Cr1 Mn1 [#221], m/n superlattice, m = 1, n = 1
functional: MEAM (force field)
atomic volume: 12 A^3/atom

InS [Pnnm]
functional: vdW-DF3-opt1
remark: doubtful: it relaxed to a cell whose proportions differ from the given one's by over 8%
atomic volume: 23 A^3/atom
measured: volume 23.29 Å³/atom (diffraction)